crystal & symmetry & system & method & remark & result & lab value \\
\hline
BaLaMgF$_{7}$ & P2$_{1}$/c & non-spin-polarized & r2SCAN+U & - & density 5.02 g/cm³ & - \\
Pt$_{2}$O$_{2}$(SeO$_{3}$) & P2$_{1}$/m & - & r2SCAN+rVV10 & - & formation energy -0.61 eV/atom & - \\
Ni$_{2}$VO$_{4}$ & I4$_{1}$/amd & - & r2SCAN+U & - & theoretical least direct gap 0.79 eV & - \\
LaCo$_{2}$F$_{7}$ & P2$_{1}$ & - & r2SCAN+U & - & density 5.05 g/cm³; energy above competing phases 30 meV/atom & - \\
CaCo$_{4}$N$_{4}$(100) & I4/m & - & r2SCAN & - & surface energy 0.81 J/m2 & - \\
LaFe$_{5}$P$_{3}$(001) & Cmcm & - & r2SCAN & - & surface energy 1.58 J/m2 & - \\
CoInP & P2$_{1}$/m & non-spin-polarized & r2SCAN+rVV10 & - & formation energy -0.28 eV/atom & - \\
Fe3PdAl4 & I4/mmm & - & r2SCAN & the magnetic order is undecided & magnetic moment 0.30 μB/atom & - \\
Co7Ni & Fm-3m & - & r2SCAN & - & magnetic moment 1.71 μB/atom & - \\
MnFeCo & P$\bar{3}$m1 & - & r2SCAN & - & density 7.80 g/cm³; cohesive energy 4.24 eV/atom; states at Fermi level 0.77 per eV per atom & - \\
Ba$_{3}$Cd$_{2}$Sc$_{2}$As$_{2}$O$_{5}$ & I4/mmm & - & HSE06 & - & theoretical band gap 2.05 eV & - \\
K$_{4}$NbB$_{3}$N$_{6}$(211) & Im$\bar{3}$m & - & r2SCAN & perhaps lowered by a distortion & surface energy 0.30 J/m2 & - \\
MgHfFe$_{2}$Si$_{2}$H$_{2}$ & P4mm & - & PBEsol & - & bulk modulus 138 GPa & - \\
Zr$_{2}$Fe$_{3}$Co & R$\bar{3}$m & - & r2SCAN+rVV10 & - & density 7.74 g/cm³; energy above competing phases 23 meV/atom; cohesive energy 5.49 eV/atom; states at Fermi level 0.69 per eV per atom & - \\
FeVO3 & R32 & - & HSE06 & - & magnetic moment 0.00 μB/atom & FeVO3 (phase not stated): saturation moment per atom = 0.03 μB (4.2 K, at 11 kG, weak net moment, vibrating coil magnetometer) \\
Mn$_{2}$RhPt & I4/mmm & - & r2SCAN & - & largest atomic moment 3.91 μB; magnetisation 0.00 T; size of the spin polarisation at Fermi level 0.00 %; lead of parallel spins over the best other order -12 meV per magnetic atom & - \\
B8 magnesium telluride & - & - & r2SCAN+rVV10 & - & volume 26.0 Å³/atom & MgTe (P63mc): volume = 32.42 Å³/atom (diffraction) \\
Fe$_{2}$OF$_{4}$ & Amm2 & - & r2SCAN+U & - & shear modulus 43 GPa; Young's modulus 115 GPa & - \\
ordered Sn$_{0.8}$Ge$_{0.2}$(101) & Imma & - & r2SCAN & - & work function 4.56 eV & - \\
B$_{2}$TeS$_{2}$ & R$\bar{3}$m & - & r2SCAN+rVV10 & - & formation energy -0.27 eV/atom & - \\
WRu$_{3}$B & Pm$\bar{3}$m & - & r2SCAN & - & volume 13.0 Å³/atom & - \\
CuWO$_{3}$ & Cm & - & r2SCAN & - & density 7.27 g/cm³; energy above competing phases 42 meV/atom; cohesive energy 5.88 eV/atom; states at Fermi level 0.08 per eV per atom & - \\
VMnB & Cmcm & - & r2SCAN & - & theoretical band gap 0.00 eV & - \\
Ta$_{5}$AuC$_{4}$ & P6$_{3}$/mmc & - & r2SCAN & - & formation energy -0.61 eV/atom & - \\
Fe3CoIr2 & Cmmm & - & r2SCAN & - & formation energy -0.06 eV/atom & - \\
FePd$_{2}$Ge$_{3}$ & Pnma & - & PBEsol & - & volume 14.8 Å³/atom & - \\
CrVF$_{8}$ & C2/m & - & r2SCAN+U+rVV10 & - & theoretical least direct gap 0.97 eV & - \\
InAlNbTe$_{5}$ & P$\bar{1}$ & - & r2SCAN+rVV10 & - & formation energy -0.33 eV/atom & - \\
CrSeS & C2/m & - & r2SCAN+rVV10 & - & magnetic moment 0.73 μB/atom & - \\
ordered Cs$_{0.5}$K$_{0.5}$P & P2$_{1}$2$_{1}$2$_{1}$ & - & r2SCAN+rVV10 & - & shear modulus 6 GPa; Young's modulus 16 GPa & - \\
AgInO(AsO4) & P-1 & - & r2SCAN & - & formation energy -1.18 eV/atom & - \\
NbWO$_{5}$ & P2/m & - & r2SCAN+U & - & largest atomic moment 0.55 μB; magnetisation 0.00 T; size of the spin polarisation at Fermi level 0.00 %; lead of parallel spins over the best other order -6.5 meV per magnetic atom & - \\